Computed values

As measured, Fe2Sc (Fd-3m) has a volume of 14.53 Å³/atom (diffraction). Calculations on C14 Fe<sub>2</sub>Sc in P6<sub>3</sub>/mmc, no. 194 with optB86b-vdW yield a volume of 13.5 Å³/atom.
When SnSe2 (P-3m1) is measured, the volume is 25.74 Å³/atom (diffraction). With rev-vdW-DF2, we obtain for 1T-tin(IV) selenide a volume of 26.3 Å³/atom.
When Pb (Fm-3m) is measured, the volume is 30.32 Å³/atom (diffraction). With r2SCAN, we obtain for Pb in Fm-3m a volume of 31.1 Å³/atom.
Measurements on Pb2Nb2O3(SeO3)4 (C2/c) find a volume of 15.45 Å³/atom (293 K, diffraction). With r²SCAN+D3, we obtain for Pb2Nb2O3(SeO3)4 in C2/c a volume of 15.4 Å³/atom.
Experimentally, ZrSi2 (Cmcm) has a volume of 16.71 Å³/atom (diffraction). Calculations on ZrSi2 in Cmcm with PBE0 yield a volume of 16.5 Å³/atom.
With HSEsol, we obtain for Ge<sub>3</sub>NiY in Cmmm, no. 65 a volume of 17.3 Å³/atom.
As measured, InSb (F-43m) has a volume of 33.98 Å³/atom (diffraction). Calculations on indium(III) antimonide-I with HSE06 yield a volume of 35.1 Å³/atom.
Experiment gives KFeO2 (Pbca) a volume of 15.55 Å³/atom (diffraction). With vdW-DF-cx, we obtain for potassium ferrite (KFeO<sub>2</sub>) in Pbca, no. 61 a volume of 15.2 Å³/atom.
As measured, Y3Al5O12 (Ia-3d) has a volume of 10.82 Å³/atom (296 K, diffraction). With SCAN, we obtain for YAG (Y3Al5O12) in Ia-3d a volume of 10.8 Å³/atom.
Experiment gives HfNiSn (F-43m) a volume of 18.76 Å³/atom (diffraction). With r²SCAN+rVV10, we obtain for half-Heusler hafnium nickel tin a volume of 18.5 Å³/atom.
With PBE+D3, we obtain for D023 HfAl3 in I4/mmm a volume of 16.6 Å³/atom.
In experiments on Nd2CuO4 (I4/mmm), the volume is 13.53 Å³/atom (diffraction). With BEEF-vdW, we obtain for T′-phase neodymium cuprate a volume of 14.1 Å³/atom.
As measured, USi2 (I41/amd) has a volume of 18.14 Å³/atom (diffraction). With vdW-DF2, we obtain for USi2 in I41/amd a volume of 19.9 Å³/atom.
As measured, InAs (F-43m) has a volume of 27.79 Å³/atom (diffraction). With AFQMC, we obtain for zincblende indium(III) arsenide in F-43m, no. 216 (r2SCAN+rVV10 optimized structure) (remark: in a supercell of 8 atoms, carried to the infinite crystal by the RPA) a volume of 27.9 Å³/atom.
As measured, TiOCl (Pmmn) has a volume of 17.14 Å³/atom (diffraction). With revTPSS, we obtain for titanium(III) oxychloride (TiOCl) in Pmmn, no. 59 (remark: it relaxed far from the starting structure) a volume of 20.2 Å³/atom.
Experiment gives OsO2 (P42/mnm) a volume of 10.75 Å³/atom (diffraction). Calculations on rutile-type osmium dioxide with vdW-DF2 yield a volume of 11.6 Å³/atom.
Measurements on Cu6Sn5 (C2/c) find a volume of 17.78 Å³/atom (diffraction). Calculations on Cu6Sn5 in C2/c with PBEsol yield a volume of 17.4 Å³/atom.
Calculations on Heusler AlNi<sub>2</sub>Ta with LDA yield a volume of 12.6 Å³/atom.
Experimentally, NiNb2O6 (Pbcn) has a volume of 11.09 Å³/atom (diffraction). Calculations on NiNb2O6 in Pbcn with LDA yield a volume of 10.6 Å³/atom.
In experiments on Li2SiO3 (Cmc21), the volume is 9.84 Å³/atom (diffraction). With MS2, we obtain for lithium metasilicate (Li<sub>2</sub>SiO<sub>3</sub>) in Cmc2<sub>1</sub>, no. 36 a volume of 9.7 Å³/atom.
Calculations on Heusler GeMnRu<sub>2</sub> with optB86b-vdW yield a volume of 13.3 Å³/atom.
Measurements on Hg3Te4Tl2 (C2/c) find a volume of 31.42 Å³/atom (293 K, diffraction). With r²SCAN+D3, we obtain for Hg<sub>3</sub>Te<sub>4</sub>Tl<sub>2</sub> in C2/c, no. 15 a volume of 32.5 Å³/atom.
Experimentally, LiH (Fm-3m) has a volume of 8.16 Å³/atom (diffraction). Calculations on LiH in Fm-3m with SCAN yield a volume of 8.1 Å³/atom.
With vdW-DF3-opt2, we obtain for C<sub>2</sub>GeTi<sub>3</sub> in P6<sub>3</sub>/mmc, no. 194 a volume of 12.2 Å³/atom.
Experiment gives SrGa2O4 (P21/c) a volume of 14.42 Å³/atom (diffraction). Calculations on SrGa2O4 in P21/c with revPBE yield a volume of 15.3 Å³/atom.
When Cd2GeO4 (Pnma) is measured, the volume is 13.54 Å³/atom (diffraction). Calculations on olivine cadmium orthogermanate with r²SCAN+D4 yield a volume of 13.6 Å³/atom.
In experiments on NaSb (P21/c), the volume is 29.80 Å³/atom (diffraction). Calculations on NaSb in P2<sub>1</sub>/c, no. 14 with PBE+D3 yield a volume of 28.1 Å³/atom.
Measurements on Ti (P63/mmc) find a volume of 17.66 Å³/atom (diffraction). With r²SCAN+D4, we obtain for hexagonal close-packed titanium a volume of 17.2 Å³/atom.
Experiment gives TiC (Fm-3m) a volume of 10.13 Å³/atom (diffraction). With MS2, we obtain for rocksalt titanium monocarbide in Fm-3m, no. 225 a volume of 10.1 Å³/atom.
Calculations on CrO<sub>2</sub>Pd delafossite with revTPSS yield a volume of 11.0 Å³/atom.
Experiment gives CeRu2Si2 (I4/mmm) a volume of 17.15 Å³/atom (diffraction). Calculations on CeRu2Si2 in No. 139 with r2SCAN yield a volume of 17.2 Å³/atom.
In experiments on BaMnF4 (Cmc21), the volume is 16.13 Å³/atom (296 K, diffraction). With vdW-DF2, we obtain for BaMnF4 in Cmc21 a volume of 17.0 Å³/atom.